DFT results

DFT-PBEsol predicts that In₆As₅N (P31m, no. 157) has a formation enthalpy of -0.12 eV atom⁻¹.
DFT-PBE gives cubic AlSb (biaxially strained by +2% in the (001) plane) a reciprocal of the direction-averaged inverse hole effective mass of 0.144 m₀, an E_strained − E_unstrained of 5.694 meV atom⁻¹ and a ⟨σ_∥⟩ (tension positive) of 1.475 GPa. As measured, unstrained AlSb (zincblende, F-43m) has a hole mass of 0.4 m_e (300 K).
DFT-PBEsol predicts that BaPbN₂C₂S₂Cl₂ (Pm, no. 6) (uniaxial strain ∥ [010]: -1.6%) (remark: doubtful) has a reciprocal of the direction-averaged inverse hole effective mass of 0.972 m₀.
HSE06@PBE predicts that Ta3NbO10 (Pm) (+1% uniaxial strain along [001]) has a calculated E_g of 3.73 eV.
DFT-PBE gives trigonal BaSi2 (P-3m1) a near-Fermi-level density of states (DOS, window half-width ≈ 0.2 eV) of 0.327 states/eV per atom and an average band velocity magnitude at E_F of 5.454 10⁵ m/s.
PBE+D3(BJ) gives PtSSe (P-3m1) (P-3m1 order with 25% unlike pairs) a near-Fermi-level density of states (DOS, window half-width ≈ 0.4 eV) of 0.194 states/eV per atom.
PET-OMat-S (machine-learned potential) gives Be₂Ir₄GaAl (R3̄m, no. 166) a formation enthalpy of -0.63 eV atom⁻¹.
PBE+U predicts that Eu₃Sm₂Sn₂Ge₈ (P3̄m1, no. 164) has a unit-cell edge length a of 4.295 angstrom and a lattice parameter c of 24.33 angstrom.
B3LYP gives cubic SrTiO3 (Pm-3m) a calculated minimum direct band gap of 4.036 eV. In the lab, it shows a smallest direct gap of 3.85 eV (spectroscopic ellipsometry at room temperature).
GW (G0W0 from PBEsol) gives NiAs-type BaO (P6₃/mmc, no. 194) a calculated E_g of 3.68 eV. When BaO (Fm-3m) is measured, the band gap is 3.95 eV.
DFT-PBEsol predicts that MgAl (R3̄m, no. 166) has a unit-cell edge length a of 3.040 angstrom, a lattice parameter c of 14.36 angstrom, a crystal density of 2.224 g/cm³ and a mean distance to the closest neighbouring atom of 2.968 angstrom.
PBE+D3(BJ) predicts that wurtzite CdSe (P63mc) (+1.6% biaxial strain in the (11-20) plane) (remark: without LO-TO splitting) has a highest-frequency Γ mode without LO–TO splitting of 180 1/cm.
GFN1-xTB (tight binding) predicts that a 2D sheet of B₂PN (+1.6% uniaxial strain along the shortest lattice vector, other dimensions fixed) has a reciprocal of the direction-averaged inverse hole effective mass of 0.328 m₀, an E_strained − E_unstrained of 4.789 meV atom⁻¹ and an in-plane uniaxial stress (+ tensile, − compressive) of 2.649 N/m.
DFT-PBEsol gives a 2D sheet of Sn₂S₃Se (biaxial strain ε_∥ = +1%) an E_strained − E_unstrained of 2.017 meV atom⁻¹ and a mean in-plane 2D stress (positive = tensile) of 0.849 N/m.
DFT-PBEsol predicts that HfNb (Cm, no. 8) has a near-Fermi-level density of states (DOS, window half-width ≈ 0.2 eV) of 1.450 states/eV per atom.
PBE+D3(BJ) predicts that RbPb₂I₅ (I4/mcm, no. 140) (biaxially strained by +0.75% in the (110) plane) has a calculated minimum direct band gap of 1.945 eV.
DFT-PBE gives AlIn₂GaN₂As₂ (P2, no. 3) (uniaxial strain ∥ [010]: -1.6%) a d_max from In to its first coordination shell of 2.555 angstrom and a ⟨ε_⊥⟩ of 0.609 %.
DFT-PBEsol predicts that CuInO₂ (P3m1, no. 156) (under 4 GPa) has a near-Fermi-level density of states (DOS, window half-width ≈ 0.2 eV) of 0.434 states/eV per atom and an average band velocity magnitude at E_F of 1.917 10⁵ m/s.
DFT-r2SCAN predicts that AuAgSn₂ (P3m1, no. 156) has a cell volume per atom of 23.1 A^3/atom.
DFT-PBEsol predicts that Na2CO3 (C2/m) (+1% biaxial strain in the (010) plane) has a calculated E_g of 3.89 eV.
DFT (LDA) predicts that Al₂PdAu (Fm3̄m, no. 225) has a K_0 of 168 GPa.
DFT-PBEsol predicts that a 2D sheet of CuInP₂Se₆ (+1% uniaxial strain along the shortest lattice vector) has an ionisation energy of 5.03 eV.
DFT-PBEsol predicts that fcc Co has a near-Fermi-level density of states (DOS, window half-width ≈ 0.2 eV) of 1.140 states/eV per atom, an average band velocity magnitude at E_F of 3.758 10⁵ m/s, a spin polarization around the Fermi energy of -73.03 %, a Voigt–Reuss–Hill shear modulus of 116.9 GPa, a Hill-averaged Young's modulus of 302.2 GPa and a stiffness matrix element C11 of 333.8 GPa. Experiment gives it a Young's modulus of 199.7 GPa (β (fcc), 298 K) and a C11 of 225 GPa (298 K). Experiment gives Co (P63/mmc) a shear modulus of 80 GPa (298 K).
DFT-PBE predicts that NaScTe2 (I4/mcm) has a conduction-band effective mass of 0.61 m₀.
EAM (force field) predicts that dhcp Cu (remark: without LO-TO splitting) has a highest-frequency Γ mode without LO–TO splitting of 269 1/cm.
PBE+D3(BJ) gives InGa₃N₄ (P3m1, no. 156) (uniaxial strain ∥ [0001]: -2%) a reciprocal of the direction-averaged inverse hole effective mass of 0.438 m₀.
DFT-PBE predicts that Ti₂C (Fd3̄m, no. 227) (biaxially strained by +1.5% in the (001) plane) has a near-Fermi-level density of states (DOS, window half-width ≈ 0.4 eV) of 0.560 states/eV per atom, an E_strained − E_unstrained of 3.449 meV atom⁻¹ and a ⟨σ_∥⟩ (tension positive) of 2.783 GPa.
DFT-r2SCAN predicts that TiTaNb₂N₄ (P3m1, no. 156) has a near-Fermi-level density of states (DOS, window half-width ≈ 0.2 eV) of 0.262 states/eV per atom.
rSCAN gives NbVO₅ (Cm, no. 8) a conduction-band effective mass of 1.36 m₀.
DFT-PBEsol gives HfZr2TaSi4 (Pmm2) a formation enthalpy of -0.51 eV atom⁻¹.
HSE03 predicts that PVO₄ (Cmmm, no. 65) (biaxially strained by +2.4% in the (001) plane) has a highest spin moment of any atom of 1.386 Bohr magnetons. Experimentally, unstrained PVO4 (Cmcm) has an ordered moment of 0.8 μB (for V, 2 K, neutron powder diffraction).
DFT-PBE gives Li₇NbO₆ (R3, no. 146) a crystal density of 2.994 g/cm³, a mean distance to the closest neighbouring atom of 1.935 angstrom, a unit-cell edge length a of 5.570 angstrom, a lattice parameter c of 14.70 angstrom and a ⟨d⟩ from the Nb site to its 6 NNs of 2.023 angstrom.